CHGNet 0.3.0 (machine-learned potential) gives Sc2Ti6N (space group Fm-3m) an average volume per atom of 17.0 A^3/atom.
r²SCAN predicts that NaMnVF6 (space group P312) has an average volume per atom of 13.1 A^3/atom.
GGA-PBEsol predicts that Na2CN2 (space group C2/m) has an average volume per atom of 12.9 A^3/atom.
LAK gives ordered Cd0.25Hg0.75Se (space group R3m) an average volume per atom of 31.2 A^3/atom.
PET-OMat-S (machine-learned potential) gives Mn2Ti3AlS8 (space group R-3m) an average volume per atom of 19.0 A^3/atom.
GGA-PBEsol gives ordered Cd0.25Zn0.75O (space group R-3m) an average volume per atom of 10.5 A^3/atom.
MACE-MPA-0 (machine-learned potential) gives TiOsFeAl (space group F-43m) ((001) biaxial strain, ε = +3.6%) an average volume per atom of 14.2 A^3/atom.
r²SCAN gives Mn6FeGaO2 (space group Fm-3m) (remark: doubtful) an average volume per atom of 12.9 A^3/atom.
PET-OMat-S (machine-learned potential) predicts that Mn2CrGa3 (space group P4/mmm) (remark: not the ground state) has an average volume per atom of 13.6 A^3/atom.
DFT-LDA gives MgCd5SeTe5 (space group P3m1) an average volume per atom of 32.3 A^3/atom.
EAM (force field) gives Ta7Co (space group Pm-3) an average volume per atom of 17.7 A^3/atom.
vdW-DF-cx predicts that Mg2ScWO6 (space group R3) has an average volume per atom of 11.0 A^3/atom.
MACE-MPA-0 (machine-learned potential) predicts that TiAuAg (space group I4mm) has an average volume per atom of 17.2 A^3/atom.
PET-OMAD-S (machine-learned potential) gives scheelite-type NaO4I (space group I41/a) an average volume per atom of 14.4 A^3/atom. When it is measured, the volume is 14.18 Å³/atom (diffraction).
rev-vdW-DF2 predicts that ZnAl2Se4 (space group R-3m) has an average volume per atom of 23.7 A^3/atom. Measurements on ZnAl2Se4 (I-4) find a volume of 23.58 Å³/atom (diffraction).
GGA-PBEsol gives TaWN2 (space group P-3m1) an average volume per atom of 10.3 A^3/atom.
GGA-PBEsol gives Na3P (sodium phosphide) (space group Pm-3m) an average volume per atom of 40.7 A^3/atom. In the lab, Na3P (P63/mmc) shows a volume of 23.32 Å³/atom (165 K, diffraction).
DFT-LDA gives Cs3KAg2Sb2 (space group Pm) an average volume per atom of 36.5 A^3/atom.
PET-OMat-S (machine-learned potential) gives Sc2PtCu2 (space group I4/mmm) (-2.4% uniaxial strain along [110]) an average volume per atom of 16.2 A^3/atom.
GGA-PBEsol predicts that Sc4Ge2N (space group I4/mmm) has an average volume per atom of 17.9 A^3/atom.
r²SCAN gives Sr2Mg2ZnAu3In4 (space group Cm) an average volume per atom of 24.2 A^3/atom.
HSE predicts that Ag2AlBiO4 (space group P2/m) has an average volume per atom of 14.3 A^3/atom.
r²SCAN gives ordered Mg0.5Zn0.5S (space group Pmc21) (-3.6% uniaxial strain parallel to [010]) an average volume per atom of 20.8 A^3/atom.
GGA-PBEsol gives Ga5Te6 (space group C2/m) an average volume per atom of 25.4 A^3/atom.
GGA-PBEsol gives LiGaMn2O6 (space group R3) (alternating spin-up and spin-down (0001) planes) an average volume per atom of 9.0 A^3/atom.
r²SCAN gives CaAs (space group P-62m) (+0.5% uniaxial strain along [0001]) an average volume per atom of 26.6 A^3/atom. In experiments on unstrained CaAs (P-62m), the volume is 26.39 Å³/atom (diffraction).
DFT-LDA predicts that Ba2SrAlO (space group P4/mmm) has an average volume per atom of 28.7 A^3/atom.
HSE predicts that delafossite AgScO2 (space group R-3m) has an average volume per atom of 13.8 A^3/atom.
r²SCAN predicts that TiO2 (space group P63/mmc) has an average volume per atom of 24.3 A^3/atom. Experiment gives TiO2 (P42/mnm) a volume of 10.38 Å³/atom (diffraction).
r2SCAN+rVV10 predicts that CSe2 (carbon diselenide) (space group P-3m1) has an average volume per atom of 16.8 A^3/atom.
GGA-PBEsol predicts that Mn3Sn2 (space group Pnma) has an average volume per atom of 15.8 A^3/atom.
PBEsol+D3(BJ) gives CaBeAsH (space group P3m1) an average volume per atom of 13.5 A^3/atom.